Computed values

- half-Heusler LiZnAs: DD-RSH-CAM theoretical electronic band gap 1.61 eV [expt.: band gap 1.51 eV (300 K, optical absorption edge)]
- IrPt₃Rh₄ (space group R3̄m, rhombohedral): HSE06 theoretical electronic band gap 0.00 eV
- Ca₃Ti₂O₇ (space group I4/mmm, tetragonal), using the Sr₃Ti₂O₇ cell parameters: PBEsol theoretical electronic band gap 1.82 eV [expt.: unstrained Ca3Ti2O7 (Cmc21): band gap 3.94 eV (single crystal, 300 K, optical absorption)]
- Ba₂NiZnAs₂ (space group P6̄m2, hexagonal): HSE06 theoretical electronic band gap 0.00 eV